- C1 N5 Nb6 in P$\bar{6}$m2: DFT (PBEsol) DOS within ~0.4 eV of E$_F$ 0.291 states/eV per atom, G$_{Hill}$ 204.6 GPa, Young's modulus E in the Hill approximation 508.1 GPa, second-order elastic constant C$_{11}$ 567.7 GPa, second-order elastic constant C$_{12}$ 230.6 GPa, second-order elastic constant C$_{13}$ 140.2 GPa
- Cd6SnO8 in Fm-3m: DFT (PBEsol) (remark: without LO-TO splitting) top zone-centre optical mode 528 cm^-1
- Mn1 Pt1 in P4/mmm: rev-vdW-DF2+SOC computed E$_{gap}$ 0.0 eV; vs measured: band gap = 0 eV (metallic, no gap)
- Ge6 O8 Si1 in F$\bar{4}$3m: DFT (r2SCAN) onset energy of strong light absorption (abs. coeff. 10/μm) 3.689 eV, 589 nm reflectivity 14.26 %, refractive index n (λ = 589 nm) 2.214, extinction coefficient k at 589 nm 0.000, refractive index n (λ = 193 nm) 2.104, extinction coefficient k at 193 nm 1.172
- F4 H2 In1 K1 in I422: DFT (r2SCAN) minimum optical phonon frequency ω$_{min}$ at the Γ point (imaginary modes negative) -70.96 cm^-1
- ordered Na$_{0.8}$K$_{0.2}$I in Immm: evGW0@r2SCAN computed E$_{gap}$ 6.2 eV
- Cu1 Pb1 Rh1 Ti1 in F$\bar{4}$3m: DFT (PBEsol) V/N 16 Å^3/atom
- CsRb2Au3As2 in R-3m: hybrid DFT (HSE06) (remark: doubtful) effective mass of electrons 0.34 m_0
- InSb in Cmcm, +2.4% biaxial strain in the (010) plane: SevenNet-0 (machine-learned potential) (remark: doubtful) V/N 31 Å^3/atom; vs measured: unstrained InSb (F-43m): volume = 33.98 Å³/atom (diffraction)
- Au1 Ga1 Zr1 in P6$_3$/mmc: DFT (PBEsol) V/N 18 Å^3/atom
- Cu1 Zr3 in P4/mmm: hybrid DFT (HSE06) minimum optical phonon frequency ω$_{min}$ at the Γ point (imaginary modes negative) 99.84 cm^-1
- La1 S2 Te2 Tl2 Y1 in P2/m: PET-MAD-S 1.6 (machine-learned potential) V/N 33 Å^3/atom
- As1 Nb1 Zr1 in P4/nmm: PET-OMAD-S (machine-learned potential) (remark: without LO-TO splitting) top zone-centre optical mode 259 cm^-1
- Bi1 Ir2 Sb1 Ti2 in P$\bar{4}$m2: PET-OMAD-S (machine-learned potential) V/N 20 Å^3/atom
- Ca2 Ni2 Zn1 in Immm, ε$_{biax}$ = +0.8% in the (100) plane: HSEsol minimum optical phonon frequency ω$_{min}$ at the Γ point (imaginary modes negative) 99.98 cm^-1
- B2 Ba2 O6 Sr1 in R$\bar{3}$m: DFT (r2SCAN) incompressibility 83 GPa